NbS₂ (R-3m), under an applied pressure of 1 GPa; LDA (remark: without LO-TO splitting); top zone-centre optical mode: 415 cm⁻¹; vs lab value: NbS2 (3-layer polytype, R3m) at ambient pressure: highest zone-centre phonon 450 cm⁻¹ (Raman spectroscopy)
K₂TlCl₃ (Immm); SevenNet-0 (machine-learned potential) (remark: without LO-TO splitting); top zone-centre optical mode: 131 cm⁻¹